Computed values

At the DFT-r2SCAN level, a 2D sheet of Mo2SSe3 (+0.8% uniaxial strain along the shortest lattice vector) (remark: doubtful) shows an electron affinity χ of 3.8 eV.

According to vdW-DF-cx, ScAl3O6 (Cm) has a harmonic average of the effective mass of holes over crystal directions of 3.600 m0.

At the GFN1-xTB (tight binding) level, AlIn3N4 (Pm) shows an atomic volume of 16 Å³/atom.

At the DFT-PBE level, Y2Sc3InN6 (C2/m) shows a static dielectric constant of 62.

At the rSCAN level, a 2D sheet of ReVS2Se2 (keeping the MoReS2Se2 lattice) shows a theoretical minimum direct energy gap of 1.341 eV.

According to DFT-PBEsol, Zn3MgO4 (Amm2) has an electron band mass of 0.22 m0.

According to PBE+D3(BJ), Ti4S4SeTe3 (Pm) (keeping the Mo4S4SeTe3 lattice) has an electronic DOS in a window of about ±0.4 eV centered on the Fermi energy of 0.600 states/eV per atom.

According to DFT-PBE, In4Se3S (P3m1) has a harmonic average of the effective mass of holes over crystal directions of 0.154 m0.

At the DFT-r2SCAN level, WMo (Cmmm) shows an electronic DOS in a window of about ±0.2 eV centered on the Fermi energy of 0.477 states/eV per atom and a mean carrier speed at the Fermi energy of 8.068 10⁵ m/s.

According to DFT-PBEsol, Hg2PBr (R3m) has an electronic DOS in a window of about ±0.2 eV centered on the Fermi energy of 0.134 states/eV per atom.

According to DFT-PBE, Al6ScInN8 (R-3m) has an electron band mass of 0.71 m0.

At the DFT-PBE level, 1T-VS2 shows a magnetic moment per atom of 0.2 μB per atom.

At the DFT (LDA) level, PtMgSr3O6 (R-3c) (+1.6% [1-100] uniaxial strain, lateral dimensions fixed) (remark: doubtful) shows an electron band mass of 4.07 m0.

According to PET-OMat-S+D3(BJ) (machine-learned potential), GaInSeTe (P3m1) (shear strain of +1.5% between the [0001] and [11-20] directions) has an E_strain of 0.160 meV atom⁻¹ and a shear stress component of 0.130 GPa.

According to DFT-PBE, AlGa2InP4 (P-4m2) (uniaxially strained by +4.5% along [001]) has a theoretical minimum direct energy gap of 1.309 eV.

At the PBE+D3(BJ) level, Al2SeS (P3m1) (remark: without LO-TO splitting) shows a highest-frequency Γ mode without LO–TO splitting of 479 cm⁻¹.

According to DFT-PBE, Cd8S7Se (P3m1) has a harmonic average of the effective mass of holes over crystal directions of 0.401 m0.

According to PET-MAD-S 1.6 (machine-learned potential), NiAs-type PtSn (P63/mmc) (-1.5% uniaxial strain along [0001]) has an E_strain of 4.024 meV atom⁻¹ and a longitudinal stress in uniaxial tension (+) or compression (−) of -4.269 GPa.

According to PET-OMAD-S (machine-learned potential), WTiSiGe (Pmm2) (remark: without LO-TO splitting) has a highest-frequency Γ mode without LO–TO splitting of 402 cm⁻¹.

According to DFT-r2SCAN, In6SbAs5 (P3m1) (uniaxially strained by -2% along [0001]) has a unit-cell edge length a of 4.395 angstrom, a c-axis lattice parameter of 21.03 angstrom, a density ρ of 5.596 g/cc, a mean nearest-neighbour distance of 2.637 angstrom, a minimum first-shell distance around As of 2.610 angstrom and a maximum first-shell As–neighbour separation r_max of 2.663 angstrom.

At the DFT-PBE level, B2 RuTi (Pm-3m) shows an electronic DOS in a window of about ±0.2 eV centered on the Fermi energy of 0.273 states/eV per atom, a G_VRH of 109.3 GPa, a VRH Young's modulus of 280.8 GPa, a C11 of 419.4 GPa, a C12 of 116.0 GPa and a C44 of 87.55 GPa.

According to MACE-MPA-0 (machine-learned potential), zincblende GaAs (F-43m) (uniaxially strained by -2% along [001]) has an E_strain of 1.758 meV atom⁻¹ and a longitudinal stress in uniaxial tension (+) or compression (−) of -1.195 GPa.

At the HSE06@PBE level, AlInP2 (P-4m2) (under biaxial strain of +2% in the (001) plane) (remark: doubtful: the k-mesh, or the interpolation on it, may be too coarse) shows a theoretical band gap of 2.1 eV. Experiment gives Al0.5In0.5P (alloy, F-43m) a smallest direct gap of 2.69 eV (film, 5 K).

According to DFT-r2SCAN, TiBiFe2O6 (R3) (-2.25% uniaxial strain along [0001]) (remark: not the ground state) has an electronic DOS in a window of about ±0.2 eV centered on the Fermi energy of 0.457 states/eV per atom, a DOS spin polarization near E_F of -100 % and a largest local spin magnetic moment μ_spin of 3.902 μB.

According to WC, In2NP (P-3m1) has a theoretical band gap of 0.0 eV.

According to PET-OMAD-S (machine-learned potential), TiZrSi2 (Cmmm) has a formation energy of -0.6 eV per atom.

At the DFT-HSE06 level, In2AlScN4 (P2/m) shows a theoretical band gap of 1.9 eV.

According to HSE06@PBE, SnGeSiSe6 (P2) (under biaxial strain of +1.6% in the (100) plane) has a theoretical band gap of 1.0 eV.

At the DFT-PBEsol level, NbTiC2 (R-3m) shows an atomic volume of 10 Å³/atom.

At the EAM (force field) level, AuPt (P-6m2) shows a lowest optical phonon frequency at Γ (imaginary shown as negative) of 65.55 cm⁻¹.

According to MACE-MPA-0 (machine-learned potential), PtCoRu2Si8 (R3m) (remark: doubtful: it relaxed to a cell whose proportions differ from the given one's by over 8%) has a lowest optical phonon frequency at Γ (imaginary shown as negative) of 31.30 cm⁻¹.

According to CHGNet 0.3.0 (machine-learned potential), Ti8Li3O16 (P-4m2) (uniaxially strained by +1.5% along [001]) has an E_strain of 0.532 meV atom⁻¹ and a longitudinal stress in uniaxial tension (+) or compression (−) of 0.942 GPa.